With GGA-PBE, we obtain for HFeS₂ (Cmcm) (at 3 GPa) (remark: doubtful) a calculated bandgap energy of 0.00 eV.

With PBE0, we obtain for TiO₂ (P4₂/nmc) a calculated bandgap energy of 4.74 eV. In experiments on TiO2 (TiO2(B)), the band gap is 3.0 eV (n-type).

Calculations on S (P3121) with GW (G0W0 from PBE) yield a calculated bandgap energy of 4.34 eV. Experiment gives S (orthorhombic, Fddd) a band gap of 2.6 eV.

With HSE06@PBE, we obtain for InGa₂Al₃N₆ (P3m1) (-3% uniaxial strain along [0001]) a calculated bandgap energy of 2.57 eV.

With vdW-DF-cx, we obtain for a sheet of W2S3Se (+2% uniaxial strain along a shortest lattice vector) a calculated bandgap energy of 1.75 eV.

With GGA-PBE, we obtain for Cs2TlFeF6 (Fm-3m) (+3.38% shear strain between [110] and [001]) a calculated bandgap energy of 0.69 eV.

Calculations on cubic perovskite CaTiO₃ (started as Cmmm) with r²SCAN yield a calculated bandgap energy of 2.33 eV. When CaTiO3 (perovskite, Pnma) is measured, the band gap is 3.5 eV (approximate).

With GGA-PBE, we obtain for Cs₂SnBr₃I₃ (Fmm2) (+2.4% biaxial strain in the (100) plane) a calculated bandgap energy of 0.58 eV. Experiment gives unstrained Cs2SnBr3I3 (cubic, Fm-3m) a band gap of 1.43 eV.

Calculations on a sheet of VOCl (-1% biaxial strain in its plane) with HSE yield a calculated bandgap energy of 2.41 eV.

With HSE06@PBE, we obtain for InGaAl₂S₆ (P3̄m1) a calculated bandgap energy of 1.74 eV.

Calculations on Cu₅AuSn₂ (Amm2) (+1% biaxial strain in the (010) plane) with r²SCAN yield a calculated bandgap energy of 0.00 eV.

With HSE06@PBE, we obtain for ordered GaP₀.₅As₀.₅ (Cm) (-1% biaxial strain in the (100) plane) a calculated bandgap energy of 1.91 eV. As measured, unstrained GaP0.5As0.5 (alloy, F-43m) has a band gap of 2.05 eV.

With HSE06@PBE, we obtain for MgZnAl₄O₈ (F4̄3m) (-0.75% biaxial strain in the (111) plane) a calculated bandgap energy of 6.45 eV.

Calculations on CuAu-type In₀.₅Ga₀.₅P (+2% biaxial strain in the (001) plane) with HSE06@PBE yield a calculated bandgap energy of 1.34 eV. Measurements on unstrained In0.5Ga0.5P (alloy, F-43m) find a band gap of 1.85 eV (direct).

With HSE, we obtain for WCl₆ (Im3̄m) (+0.5% biaxial strain in the (001) plane) a calculated bandgap energy of 2.59 eV.

Calculations on Hf₃Sn₃N₈ (R3̄m) (-1% biaxial strain in the (11-20) plane) with HSE06@PBE yield a calculated bandgap energy of 1.38 eV.

Calculations on Fe₃SSe₂ (P6̄m2) with GGA-PBE yield a calculated bandgap energy of 0.00 eV.

With r²SCAN, we obtain for Si₃GeN₄SeO (P1) (-1.5% biaxial strain in the (100) plane) a calculated bandgap energy of 4.19 eV.

Calculations on Hf5SnN6 (C2/m) with vdW-DF-cx yield a calculated bandgap energy of 0.00 eV.

With HSE06+D4, we obtain for ordered Mg₀.₅Zn₀.₅O (P3m1) (+0.8% biaxial strain in the (0001) plane) a calculated bandgap energy of 3.08 eV. As measured, Mg0.5Zn0.5O (alloy, P63mc) has a band gap of 4.5 eV (film).

Calculations on ZrCuSi₂ (P4/nmm) (-3% biaxial strain in the (001) plane, other dimensions held) with GGA-PBE yield a calculated bandgap energy of 0.00 eV.

Calculations on cubic perovskite AgTaO₃ (on the lattice of KTaO3) with HSE06@PBE yield a calculated bandgap energy of 3.35 eV.

With GGA-PBE, we obtain for Li₄HgGeO₄ (C2/m) (at 3 GPa) a calculated bandgap energy of 0.00 eV.

Calculations on hexagonal InN (+0.75% biaxial strain in the (0001) plane) with GGA-PBEsol yield a calculated bandgap energy of 0.00 eV. In experiments on unstrained InN (wurtzite, P63mc), the band gap is 0.7 eV (298 K, approximate).

With HSE06@PBE, we obtain for Li₂TaNbO₆ (R3̄) (+0.8% biaxial strain in the (0001) plane) a calculated bandgap energy of 4.80 eV.

Calculations on NiAgAl2 (R3m) (+3% biaxial strain in the (0001) plane) with PW91 yield a calculated bandgap energy of 0.00 eV.

With PBEsol+D3(BJ), we obtain for SiO₂ (C2/c) (-4.5% uniaxial strain along [010], other dimensions held) a calculated bandgap energy of 6.19 eV. Experimentally, unstrained SiO2 (phase not stated) has a band gap of 9.0 eV (300 K).

With PBE+D3(BJ), we obtain for W3MoSe8 (Pmm2) a calculated bandgap energy of 0.81 eV.

With GGA-PBEsol, we obtain for LuOs₂Si₂ (I4/mmm) (-3% biaxial strain in the (100) plane) a calculated bandgap energy of 0.00 eV.

With HSE, we obtain for zinc-blende SiGe (F-43m) a calculated bandgap energy of 1.12 eV. In the lab, Si0.5Ge0.5 (alloy, amorphous) shows an optical gap of 1.45 eV (film, hydrogenated a-Si,Ge:H, about 50 at.% Ge, glow discharge, Tauc plot).

Calculations on Li₃Cu₃PAs (P3m1) with GGA-PBE yield a calculated bandgap energy of 0.00 eV.

With r2SCAN+rVV10, we obtain for WCo2Ni2Si7 (R3m) (+1% biaxial strain in the (0001) plane) a calculated bandgap energy of 0.00 eV.